Calculated properties

We ran PBEsol on TiRuRhIn intermetallic in F-43m (remark: doubtful) and found that its electron-phonon coupling constant λ is 0.048 and its electrons' mean free path at 300 K is 44.85 nm.
We ran PBEsol on the hafnium niobium carbide HfNbC2 in R-3m (+3% biaxial strain in the (11-20) plane) and found that its electron-phonon coupling constant λ is 0.675 and its electrons' mean free path at 300 K is 4.458 nm.
We ran PBEsol on Nb3In intermetallic in Cmmm and found that its electron-phonon coupling constant λ is 0.843 and its electrons' mean free path at 300 K is 3.395 nm.
When WMo2 intermetallic in Cmme (on the lattice of NbMo2) is calculated with PBEsol, the electron-phonon coupling constant λ is 0.396 and the electrons' mean free path at 300 K is 11.76 nm.
We ran r²SCAN on Mo4RhPt3 in Amm2 and found that its electron-phonon coupling constant λ is 0.363 and its electrons' mean free path at 300 K is 8.168 nm.
We ran PBEsol on MnP-type tungsten phosphide in Pnma (+2% uniaxial strain along [100], other dimensions held) and found that its electron-phonon coupling constant λ is 0.462 and its electrons' mean free path at 300 K is 4.475 nm. In the lab, unstrained WP (Pnma) shows an electron–phonon coupling constant of 0.453 (single crystal, by McMillan's formula, McMillan formula).
We ran PBEsol on A15 Nb3Sb (+2.4% biaxial strain in the (110) plane, other dimensions held) and found that its electron-phonon coupling constant λ is 0.341 and its electrons' mean free path at 300 K is 4.825 nm. Measurements on unstrained Nb3Sb (A15, Pm-3n) find an electron–phonon coupling constant of 0.3.
We ran PBEsol on the barium lanthanum hafnium oxide BaLaHf2O5 in P4/mmm (remark: doubtful) and found that its electron-phonon coupling constant λ is 0.431.
We ran PBEsol on Te (tellurium) in Pm-3m (at 3 GPa) (remark: doubtful) and found that its electron-phonon coupling constant λ is 0.781 and its electrons' mean free path at 300 K is 7.261 nm.
We ran r²SCAN on CoGaSn intermetallic in F-43m and found that its electron-phonon coupling constant λ is 0.505 and its electrons' mean free path at 300 K is 6.145 nm.
When the potassium hafnium ruthenium oxide K2HfRuO6 in Fm-3m (on the lattice of K2NbRuO6) is calculated with r²SCAN, the electron-phonon coupling constant λ is 0.142 and the electrons' mean free path at 300 K is 12.59 nm.
When MoPd intermetallic in Pmma is calculated with PBEsol, the electron-phonon coupling constant λ is 0.447 and the electrons' mean free path at 300 K is 5.041 nm.